r²SCAN predicts that Zr₄GaP (I422) has a net magnetic moment μ of 0.0 μB per atom.
DD-r2SCANH with spin-orbit coupling gives Ta3SI7 (Cm) an energy by which the lowest direct gap exceeds the band gap with the DD-r2SCANH functional of 0.02 eV.
r2SCAN+U+rVV10 gives TlMnO₂(OH)·H₂O (C2) a largest site-resolved magnetic moment of 2.56 μ_B, a μ0M of 0.00 T and an energetic preference for ferromagnetism over the lowest-lying alternative ordering of -1 meV per magnetic atom.
r2SCAN+rVV10 gives Li4EuSb2 (R-3m) a computed bandgap energy of 0.0 eV.
r²SCAN gives LaMnSiSb (I4/mmm) a mass density of 5.95 g/cc, a formation energy with respect to competing phases of 248 meV atom⁻¹, an energy of cohesion of 4.28 eV/atom and a DOS at the Fermi level of 0.41 per eV per atom.
r²SCAN predicts that Ta₃Mn₂Fe₂As (P4mm) has a mass density of 12.77 g/cc, an energy of cohesion of 5.30 eV/atom and a DOS at the Fermi level of 0.433 per eV per atom.
r2SCAN+rVV10 predicts that Li₆BiH₂I (P6₃/mmc) has a mass density of 4.04 g/cc, a formation energy with respect to competing phases of 49 meV atom⁻¹ and an energy of cohesion of 2.50 eV/atom.
r2SCAN+U fit to orders, Monte Carlo gives LiNiMn2F7 (P-1) (transition: Curie) a Curie temperature from energy mapping of 41 K.
r²SCAN predicts that CsKCdO₂ (C2/c) has an ε∞ (r2SCAN) of 3.52.
r²SCAN gives CsCdBr₃ (I4/mcm) a V/N of 34 Å3/atom. When CsCdBr3 (P63mc) is measured, the volume is 34.87 Å³/atom (293 K, diffraction).
r²SCAN gives La₂TiO₄ (I4/mmm) a V/N of 14 Å3/atom.
r2SCAN+U+rVV10 predicts that NiTeO₄ (P2₁/c) has a largest site-resolved magnetic moment of 1.71 μ_B, a μ0M of 0.00 T and an energetic preference for ferromagnetism over the lowest-lying alternative ordering of -17 meV per magnetic atom.
r2SCAN+rVV10 gives Cs₂Sr₉Te₉ (I4/mmm) a mass density of 4.24 g/cc, a formation energy with respect to competing phases of 34 meV atom⁻¹, an energy of cohesion of 3.88 eV/atom and a DOS at the Fermi level of 0.24 per eV per atom.
r²SCAN gives BaFe2(PO4)2 (C2) a largest site-resolved magnetic moment of 3.35 μ_B, a μ0M of 0.00 T and an energetic preference for ferromagnetism over the lowest-lying alternative ordering of -19 meV per magnetic atom. When BaFe2(PO4)2 (R-3) is measured, the ordered moment is 5 μB (for Fe, powder neutron diffraction).
r²SCAN gives FeBe₂Si₂ (C2/m) a formation energy per atom of 0.2 eV/atom.
HSE predicts that RbAg₃HgS₂ (P-3m1) has a computed bandgap energy of 0.9 eV.
r²SCAN gives ScRh₂Cu (Fm-3m) a computed bandgap energy of 0.0 eV.
PET-MAD, Reuss's bound at 300 K (on a structure that the potential relaxed and DFT didn't) gives LuTl3 (Pm-3m) a KR (300 K, MLIP) of 49 GPa.
r²SCAN predicts that U₂O₂Se (P-3m1) has a largest site-resolved magnetic moment of 2.13 μ_B, a μ0M of 0.00 T, an absolute value of the spin polarization at EF of 0.0 % and an energetic preference for ferromagnetism over the lowest-lying alternative ordering of -216 meV per magnetic atom.
r²SCAN predicts that K₂Li₄Mn₃S₆ (Cmm2) has a V/N of 21 Å3/atom.
r²SCAN predicts that NbPtSi (Pnma) has a V/N of 15 Å3/atom. In the lab, it shows a volume of 15.00 Å³/atom (diffraction).
r²SCAN predicts that Sc₃Zr₆In (P2₁/m) has an incompressibility of 82 GPa.
HSE predicts that Zr3O4S2 (I4/mmm) has a computed smallest direct band-gap energy Eg,dir of 2.51 eV.
PBE against the same mixture gives HfCo₃B₂ (P6/mmm) (compare: mixture) a PBE decomposition energy Ed (compound minus competing-phase mixture) of -74 meV atom⁻¹.
GGA-PBE predicts that Mg₃(BO₃)F₃ (P6₃/m) has a V/N of 11 Å3/atom. When Mg3(BO3)F3 (P63/m) is measured, the volume is 10.41 Å³/atom (diffraction).
r²SCAN predicts that BaPd₂P (P4/nmm) has an incompressibility of 68 GPa.
GGA-PBE gives NaClF2 (I-4m2) a formation energy per atom of -1.6 eV/atom.
r²SCAN predicts that GdUN₂ (R-3m) (remark: the magnetic order is undecided) has a largest site-resolved magnetic moment of 6.94 μ_B, a μ0M of 0.00 T, an absolute value of the spin polarization at EF of 0.0 % and an energetic preference for ferromagnetism over the lowest-lying alternative ordering of -2 meV per magnetic atom.
PBE+D3 gives SCl₄ (I-43m) a net magnetic moment μ of 0.0 μB per atom.
r²SCAN predicts that Na3LiO2 (P42/mnm) has a V/N of 14 Å3/atom.
r²SCAN gives LiAlB₂ (R3m) a mass density of 2.08 g/cc, a formation energy with respect to competing phases of 63 meV atom⁻¹, an energy of cohesion of 4.54 eV/atom and a DOS at the Fermi level of 0.09 per eV per atom.
r2SCAN+U gives Al3VO6 (R32) a net magnetic moment μ of 0.0 μB per atom.